Computed values

Crystal	Symmetry	Case	observed	Functional	Result
tetragonal CdSnZn₂Te₄	I4̄, #82	-0.75% uniaxial strain parallel to [001]	-	HSE06 hybrid DFT	calculated minimum vertical band gap 1.866 eV; E_strained − E_unstrained 0.114 meV per atom; axial stress under uniaxial loading (tensile positive) -0.139 GPa
monoclinic Fr₆H₂BrCl₃	Cm, #8	-1.5% isotropic strain within the (100) plane	-	HSE06 hybrid DFT	calculated minimum vertical band gap 3.608 eV
monoclinic TeSe₃O₁₂	P2, #3	applied [001]–[010] shear of +1.5%	-	WC	calculated minimum vertical band gap 1.033 eV
cubic SrSc₂Se₄	Fd3̄m, #227	-	-	DFT (PBEsol)	calculated minimum vertical band gap 1.619 eV
triclinic ZnTlAlSe₃Te	P1, #1	-1% isotropic strain within the (001) plane	-	B3LYP	calculated minimum vertical band gap 1.563 eV; E_strained − E_unstrained 1.038 meV per atom; average in-plane stress (σ_xx + σ_yy)/2 (tensile > 0) -0.574 GPa
hexagonal BaAgSb	P6̄m2, #187	-	-	HSE06 hybrid DFT	calculated minimum vertical band gap 1.380 eV
AlPbO3	P-31m	+0.5% uniaxial strain along [11-20]	-	AM05	calculated minimum vertical band gap 0.333 eV
CaAuO2	C2/m	on the lattice of SrAuO2	-	HSE06 hybrid DFT	calculated minimum vertical band gap 2.646 eV
orthorhombic AgMgCuS₂	Pccm, #49	pressurized to 1.5 GPa	-	r2SCAN meta-GGA	calculated minimum vertical band gap 2.450 eV
monoclinic AlScInN₃	P2/m, #10	-	-	r2SCAN meta-GGA	calculated minimum vertical band gap 2.123 eV
spinel MgSc₂Se₄	Fd3̄m, #227	-	band gap = 2.3 eV (powder, optical absorption)	DFT (PBEsol)	calculated minimum vertical band gap 1.008 eV
tetragonal BeAg₂SiTe₄	I4̄2m, #121	-	-	r2SCAN meta-GGA	calculated minimum vertical band gap 0.489 eV